Computed values

- SnZrPb2O6 (space group Amm2), ε_biax = -2% in the (001) plane: MACE-MPA-0 (machine-learned potential) strain energy 6.257 meV atom⁻¹, mean in-plane stress σ∥ (positive = tensile) -2.977 GPa
- VSSe, isolated sheet, in the MoSSe lattice: PBE max. atomic spin moment ms 0.767 μ_B
- MoNbV2O8 (space group Cmmm), uniaxially strained by -0.8% along [001]: PET-OMat-S (machine-learned potential) (remark: doubtful: it relaxed to a cell whose proportions differ from the given one's by over 8%) strain energy 0.029 meV atom⁻¹, σ (uniaxial, tension positive) -0.445 GPa
- HfTi2CN2 (space group P-3m1): PET-OMat-S (machine-learned potential) Voigt–Reuss–Hill shear modulus 164.8 GPa, VRH-averaged elastic modulus E 404.5 GPa, elastic stiffness c11 464.1 GPa, elastic stiffness c12 137.7 GPa, elastic stiffness c13 142.8 GPa, elastic stiffness c33 448.9 GPa
- zinc-blende cadmium(II) sulfide (space group F-43m): r2SCAN calculated bandgap 1.5 eV; vs experiment: band gap = 2.5 eV (cubic, direct)
- ZrPtNiSi2 (space group I-4m2): revPBE calculated bandgap 0.0 eV
- InCsOS (space group Pmm2): MACE-MPA-0 (machine-learned potential) lowest q = 0 optical phonon frequency ν_opt (minus sign if imaginary) 22.24 cm-1
- SnGe4Si (space group P3m1): r2SCAN ΔEf 0.1 eV atom⁻¹
- TiTaC2 (space group R3m), +2% biaxial strain in the (0001) plane, other dimensions held: PET-MAD-S 1.6 (machine-learned potential) strain energy 14.54 meV atom⁻¹, mean in-plane stress σ∥ (positive = tensile) 8.147 GPa
- HfNbS4 (space group P-3m1): PBE+D3(BJ) calculated bandgap 0.0 eV
- Ga6N5P (space group Cm), +3% equibiaxial strain in (001), other strain components zero: PBE strain energy 23.04 meV atom⁻¹, mean in-plane stress σ∥ (positive = tensile) 8.887 GPa
- orthorhombic caustic soda: PBEsol ΔEf -1.4 eV atom⁻¹; vs experiment: formation enthalpy = -425.61 kJ/mol (298.15 K)
- CdZnSeS (space group Pmm2), -3% biaxial strain in the (001) plane, other dimensions held: Stillinger-Weber (force field) strain energy 21.22 meV atom⁻¹, mean in-plane stress σ∥ (positive = tensile) -4.981 GPa
- BeHgCdTe3 (space group P3m1): GW (G0W0 from PBE) calculated bandgap 0.9 eV
- lonsdaleite-type elemental tin: PBEsol (remark: doubtful) ρ 5.660 g cm⁻³; vs experiment: Sn (I41/amd): density = 7.2984 g/cm³ (293 K)
- gallium(II) selenide, isolated sheet: r2SCAN (remark: doubtful) lowest q = 0 optical phonon frequency ν_opt (minus sign if imaginary) 57.14 cm-1
- ordered W0.75Mo0.25S2 (space group P-6m2), [0001], [11-20] shear strain component = +1.2%: HSE06@PBE calculated bandgap 1.4 eV; vs experiment: W0.75Mo0.25S2 (alloy, P63/mmc): optical gap = 1.9 eV (1 layer, reflectance contrast at room temperature)
- B2NP (space group P3m1): GFN1-xTB (tight binding) calculated minimum direct energy gap 1.177 eV
- iron monotelluride, isolated sheet: PBEsol (remark: doubtful) N(E) within ~0.2 eV of EF 0.627 states/eV per atom, spin polarization around the Fermi energy 10.34 %
- Ni4YB (space group P6/mmm), uniaxially strained by +1.5% along [11-20]: PBEsol calculated bandgap 0.0 eV; vs experiment: unstrained Ni4YB (P6/mmm): band gap = 0 eV (a metal, no gap)
- PbZn3Te4 (space group P6_3mc): PBEsol elastic stiffness c33 63.22 GPa, elastic stiffness c44 0.81 GPa
- InBSb2 (space group Pmma): rev-vdW-DF2 ΔEf 0.5 eV atom⁻¹
- TiO2-II (space group Pbcn), +1.6% uniaxial strain along [001]: WC hole effective mass mh* harmonically averaged over directions 1.036 m_0; vs experiment: unstrained TiO2 (anatase, I41/amd): hole mass = 0.8 m_e (298 K)
- InH2F (space group P4/mmm): PBEsol N(E) within ~0.2 eV of EF 0.072 states/eV per atom